Computed values

* GaIn$_{6}$P$_{7}$ (space group R3m), (0001)-plane biaxial strain: -2.4%: r2SCAN orientationally averaged effective hole mass (harmonic average) 0.205 m₀
* hcp In (space group P63/mmc): vdW-DF lowest optical phonon frequency at Γ (imaginary shown as negative) 32.80 1/cm
* L12 Pd3Au (space group Pm-3m): r2SCAN (remark: without LO-TO splitting) ω$_{max}$(Γ) 201 1/cm
* anatase TiO2 (space group I41/amd), at 6 GPa: HSE06 theoretical direct gap E$_{g}$,dir 3.949 eV [lab value: TiO2 (anatase, I41/amd) at ambient pressure: smallest direct gap 3.98 eV (experiment quoted from earlier work)]